Computed values

zinc-blende SiGe (F-43m)
functional: r²SCAN
remark: without LO-TO splitting
highest zone-center phonon: 417 cm⁻¹
experiment: Si0.5Ge0.5 (diamond-type random alloy, Fd-3m): highest zone-centre phonon = 490 cm⁻¹ (film, 300 K, Raman scattering)

GaInO<sub>3</sub> (No. 161)
functional: PET-MAD-S 1.6 (machine-learned potential)
remark: without LO-TO splitting
highest zone-center phonon: 657 cm⁻¹

NiNa<sub>2</sub>O<sub>2</sub> (No. 71), +3% uniaxial strain along [100], other dimensions held
functional: r²SCAN
remark: without LO-TO splitting
highest zone-center phonon: 598 cm⁻¹

NbLiS<sub>3</sub> (No. 161)
functional: r²SCAN+D3(BJ)-ATM
remark: without LO-TO splitting
highest zone-center phonon: 456 cm⁻¹

rock-salt YTe (Fm-3m)
functional: LAK
remark: without LO-TO splitting
highest zone-center phonon: 162 cm⁻¹

ZnPd<sub>5</sub>Se (No. 123), on the lattice of Pd5CdSe
functional: MACE-MPA-0 (machine-learned potential)
remark: without LO-TO splitting
highest zone-center phonon: 160 cm⁻¹

theta-TaN (No. 187), +0.8% uniaxial strain along [1-100]
functional: PBEsol
remark: without LO-TO splitting
highest zone-center phonon: 550 cm⁻¹

ordered Cs<sub>0.5</sub>K<sub>0.5</sub> (No. 221), -2% biaxial strain in the (001) plane
functional: r²SCAN
remark: without LO-TO splitting
highest zone-center phonon: 56 cm⁻¹

PdZrTe<sub>2</sub>S<sub>2</sub> (No. 10)
functional: PET-OMat-S (machine-learned potential)
remark: without LO-TO splitting
highest zone-center phonon: 293 cm⁻¹

Hf<sub>3</sub>SrBa<sub>2</sub>O<sub>9</sub> (No. 25)
functional: MACE-MPA-0 (machine-learned potential)
remark: without LO-TO splitting
highest zone-center phonon: 785 cm⁻¹

NiSi (No. 59), at 4 GPa
functional: PBE
remark: without LO-TO splitting
highest zone-center phonon: 413 cm⁻¹
experiment: NiSi (Pnma): highest zone-centre phonon = 398 cm⁻¹ (film, Raman scattering at room temperature)

ordered In<sub>0.5</sub>Ga<sub>0.5</sub>N (No. 115), -1% biaxial strain in the (001) plane
functional: PBE
remark: without LO-TO splitting
highest zone-center phonon: 603 cm⁻¹